Simulation summary

[r²SCAN] Ag3GeF7 (R3m), +1.5% uniaxial strain along [11-20]: electron band mass = 0.47 m₀
[optB88-vdW] δ′-NbN (P63/mmc), +3.38% shear strain between [0001] and [1-100]: density of states N(E) averaged over approximately EF ± 0.2 eV = 0.211 states/eV per atom, mean carrier speed at the Fermi energy = 4.333 10⁵ m/s, energy relative to the unstrained structure = 7.593 meV atom⁻¹, shearing stress = 6.663 GPa
[HSE06+D3] chlorotrifluorosilane (Cmc21), at 4 GPa: computed direct gap Eg,dir = 8.211 eV
[LDA] In4NPSb2 (R3m), -3% biaxial strain in the (0001) plane: density of states N(E) averaged over approximately EF ± 0.2 eV = 0.209 states/eV per atom, energy relative to the unstrained structure = 15.49 meV atom⁻¹, average of the two in-plane principal stresses (tension taken as positive) = -3.125 GPa
[PBEsol] Mn4Pd3Ni (I4/mmm) (remark: without LO-TO splitting): maximum zone-center phonon frequency (no LO-TO splitting) = 250 1/cm
[r²SCAN] BaScRhO6 (P312): net magnetic moment μ = 0.22 μ_B/atom
[r²SCAN] Pb3CdSSe3 (Imm2), +2% uniaxial strain along [100], other dimensions held: direction-averaged hole mass mh (harmonic mean) = 0.257 m₀
[r²SCAN] perovskite SrVO3: mean atomic volume = 11.3 Å³/atom; vs experiment: volume 11.33 Å³/atom (diffraction)
[PBEsol] PtPdV6Si4 (Pm): density of states N(E) averaged over approximately EF ± 0.4 eV = 0.746 states/eV per atom
[PET-OMAD-S (machine-learned potential)] CaIn2Te4 (I422): mean atomic volume = 32.5 Å³/atom
[r²SCAN] ScInTa2O8 (P2): computed direct gap Eg,dir = 4.317 eV
[MVS] Rb2CrCl2Br2 (I4/mmm), spins ferromagnetic: net magnetic moment μ = 0.57 μ_B/atom
[r2SCAN+D3(BJ)] C14H16Cl2N2O6 (P-1), at 4 GPa: direction-averaged hole mass mh (harmonic mean) = 3.305 m₀
[PBEsol] BaFePtO6 (P-31c): mean atomic volume = 14.1 Å³/atom
[PBEsol] BaSrY2O5 (P-1), P-1 order with 100% unlike pairs: formation energy from the elements = -3.19 eV per atom
[PET-MAD-S 1.6 (machine-learned potential)] MgHg4Zn3Se8 (P3m1): polycrystalline shear modulus in the Voigt-Reuss-Hill approximation = 17.73 GPa, VRH-averaged elastic modulus E = 47.64 GPa, elastic constant C11 = 72.38 GPa, elastic constant C12 = 40.25 GPa, elastic constant C13 = 34.48 GPa, elastic constant C33 = 94.21 GPa
[r2SCAN+D3(BJ)] GeH3BCl5NSi (P21/m), at 1 GPa: computed Eg = 5.23 eV
[PBEsol] CdHgZn8Se6Te4 (C2): mean atomic volume = 25.6 Å³/atom
[r2SCAN-L] In3GaSn4 (Cmmm) (remark: doubtful: the k-mesh, or the interpolation on it, may be too coarse): density of states N(E) averaged over approximately EF ± 0.2 eV = 0.498 states/eV per atom
[r²SCAN] PbO2 (I4/m): mean atomic volume = 17.8 Å³/atom; vs experiment: PbO2 (P42/mnm): volume 13.88 Å³/atom (diffraction)
[r²SCAN] Sn2SiGeO8 (I-4m2): calculated density = 5.844 g/cm^3, ⟨dNN⟩ = 1.754 Å, cell length a = 6.525 Å, c = 6.222 Å, mean distance d_avg of the 8 nearest atoms from the Sn site = 2.189 Å
[rSCAN] BeAg2GeTe3S (P1), on the lattice of BeAg2SnTe3S: computed direct gap Eg,dir = 0.705 eV
[r²SCAN] HfZr2S2Te3Se (P1), Cm order with 31% unlike pairs: density of states N(E) averaged over approximately EF ± 0.4 eV = 0.159 states/eV per atom
[r²SCAN] RbNa2AgO2 (I4/mmm), on the lattice of CsNa2AgO2: computed direct gap Eg,dir = 2.640 eV
[MACE-MPA-0 (machine-learned potential)] Na4CuP2 (R-3m): elastic constant C44 = 4.78 GPa, VRH Poisson's ratio = 0.338, polycrystalline longitudinal sound velocity = 4.941 km/s, polycrystalline transverse sound velocity = 2.447 km/s, θD from elastic constants = 278.6 K
[PBEsol] SrAg2GeS3Se (P21): energy difference ΔE with respect to the P1 ordered configuration = -0.634 meV atom⁻¹
[PBEsol] Zn3Ga3Si2TaO14 (P321): computed direct gap Eg,dir = 2.844 eV
[MACE-MPA-0 (machine-learned potential)] CrSn2O6 (P42/mnm), -0.8% uniaxial strain along [110]: mean atomic volume = 11.6 Å³/atom
[PET-OMat-S (machine-learned potential)] VMo2 (P-3m1): formation energy from the elements = -0.11 eV per atom
[r²SCAN] Cu6InSn (P-6m2), -1.5% biaxial strain in the (0001) plane: mean atomic volume = 13.8 Å³/atom
[HSE06] CdZr3O (Cmcm): formation energy from the elements = -1.17 eV per atom
[HSE06] CsAlSe3 (Cc): mean atomic volume = 34.9 Å³/atom